Calculated properties

| compound | space group | system | theory | volume [Å³ per atom] | measured |
|---|---|---|---|---|---|
| Hf2ZrIr6Pt3 | C2/m | +1.5% biaxial strain in the (001) plane | r2SCAN | 15.9 | - |
| Ir4PtAl5 | P4/mmm | - | PBEsol | 13.6 | - |
| AgNi4La | F-43m, no. 216 | - | r2SCAN | 14.7 | - |
| Ti6O | P-31m | +3.6% uniaxial strain along [0001] | PBEsol | 15.1 | unstrained Ti6O (P-31m): volume = 15.43 Å³/atom (diffraction) |
| InGa4P4Sb | Cm | - | PBEsol | 22.6 | - |
| HfBaN2 | P4/nmm, no. 129 | - | PBEsol | 17.7 | - |
| dinickel germanide | P63/mmc, no. 194 | biaxial ε∥ = -1%, (11-20) plane | r2SCAN | 11.4 | - |
| CrV3Mo2Nb2C4 | I4mm, no. 107 | - | r2SCAN | 11.6 | - |
| MoV2NbB4 | Amm2, no. 38 | - | r²SCAN+D3(BJ) | 9.8 | - |
| ReNiPdSe6 | P312 | - | rev-vdW-DF2 | 19.7 | - |
| SnInYSrO6 | R3, no. 146 | - | HSE06 | 14.1 | - |
| CdAu3 | Pm-3m, no. 221 | - | MS-B86bl | 17.7 | CdAu3 (P4/mmm): volume = 17.46 Å³/atom (diffraction) |
| SnZrSSe3 | P3m1, no. 156 | - | vdW-DF | 28.1 | - |
| WMoSe3Te | P3m1 | - | HSE06+D3(BJ) | 19.8 | - |
| Zn2Pb2MgSe5 | I-4m2, no. 119 | - | HSE06 | 29.5 | - |
| palladium(II) sulfide | P42/mmc, no. 131 | - | WC | 18.6 | PdS (P42/m): volume = 17.07 Å³/atom (diffraction) |